Crystal & Symmetry & System & Method & Remark & Magnetic moment per atom [μB/atom] & observed \\
\hline
PdPt$_{3}$Co$_{4}$ & Pmmm & at 4 GPa & GGA-PBEsol & - & 1.09 & - \\
tetrataenite (FeNi) & - & (001) in-plane biaxial strain of -3% & GGA-PBE & - & 1.50 & unstrained Fe0.5Ni0.5 (alloy, Fm-3m): saturation moment per atom 1.65 μB (magnetisation) \\
NiFeF$_{4}$ & Cmmm & - & LDA+U & doubtful: the cell isn't fully relaxed & 1.00 & - \\
AgCu$_{3}$NiCo$_{3}$ & P-6m2 & - & LAK & - & 0.78 & - \\
SrMgFeF6 & P-31c & - & r2SCAN meta-GGA & - & 0.45 & - \\
ThCr2Si2-type LaCo2P2 & I4/mmm & spins alternating (100) planes & GGA-PBEsol & doubtful & 0.00 & LaCo2P2 (I4/mmm): net moment 0.184 μB/atom (at 2 K, from Arrott plots of the magnetisation, on a single crystal) \\
Co4AlGe & P-6m2 & - & PW91 & - & 0.50 & - \\
Sn$_{2}$AlMn$_{2}$In & P4mm & ferromagnetic & GGA-PBEsol & - & 0.93 & - \\
AgCo$_{3}$ & Pmmm & +3% (001) biaxial strain, out-of-plane dimension fixed & GGA-PBE & - & 1.28 & - \\
VTi$_{3}$Tl$_{2}$O$_{9}$ & C2/m & - & r2SCAN meta-GGA & - & 0.07 & - \\
NiCoFe$_{2}$B$_{2}$ & Fmm2 & +2.25% (001) biaxial strain, out-of-plane dimension fixed & revPBE & - & 0.85 & - \\
NiAg & R-3m & - & GGA-PBEsol & - & 0.16 & - \\
Ti3CuAl2 & P2/m & -1% biaxial strain in the (001) plane & GGA-PBE & - & 0.10 & - \\
Al$_{2}$Ni$_{9}$Pd & P4/mmm & (001) in-plane biaxial strain of -2% & GGA-PBE & doubtful & 0.23 & - \\
IrMnSi & Pnma & - & GGA-PBEsol & - & 1.12 & - \\
CoIrMn$_{2}$Ge$_{2}$ & P-6m2 & +2% (0001) biaxial strain, out-of-plane dimension fixed & GGA-PBEsol & - & 1.07 & - \\
SnMn$_{3}$ & P6$_{3}$/mmc & - & revPBE & - & 1.23 & - \\
Ni$_{2}$CoMn & Pmmm & (001) in-plane biaxial strain of -2.4% & GGA-PBEsol & not the ground state & 1.26 & - \\
NiAs$_{2}$O$_{4}$ & P4$_{2}$/mbc & - & r2SCAN meta-GGA & - & 0.29 & - \\
SnCo$_{4}$Ge & P-6m2 & - & LAK & - & 0.91 & - \\
IrLaBa$_{2}$O$_{6}$ & Fm-3m & - & WC & - & 0.20 & - \\
Ni$_{7}$Co$_{2}$Mn$_{3}$ & P2/m & - & WC & - & 1.09 & - \\
Fe4CoNi3 & P4mm & +2.4% biaxial strain in the (100) plane & revPBE & - & 1.73 & - \\
Ga$_{7}$CoLa$_{2}$ & P-4m2 & - & GGA-PBE & - & 0.00 & - \\
AgAuNi$_{2}$ & C2/m & ferromagnetic & GGA-PBEsol & - & 0.18 & - \\
BaMnPBi & I-4m2 & in the BaMnPSb lattice & TPSS & - & 0.00 & - \\
HfFe$_{2}$SrO$_{6}$ & R32 & in the SrAl$_{2}$HfO$_{6}$ lattice & r2SCAN meta-GGA & - & 0.81 & - \\
K2Co3TiF12 & R-3m & - & r2SCAN meta-GGA & - & 0.50 & - \\
Mn2SbO6 & P42/mnm & - & r2SCAN meta-GGA & - & 0.78 & - \\
1T-vanadium(IV) telluride & P-3m1 & +2% strain applied along the [0001] axis & LDA (VWN) & - & 0.00 & - \\
Co$_{2}$Cu$_{3}$Ag$_{8}$O$_{10}$ & Cm & - & PBE+U & - & 0.00 & - \\
Cr$_{2}$CN & R-3m & ferromagnetic & GGA-PBE & - & 0.85 & - \\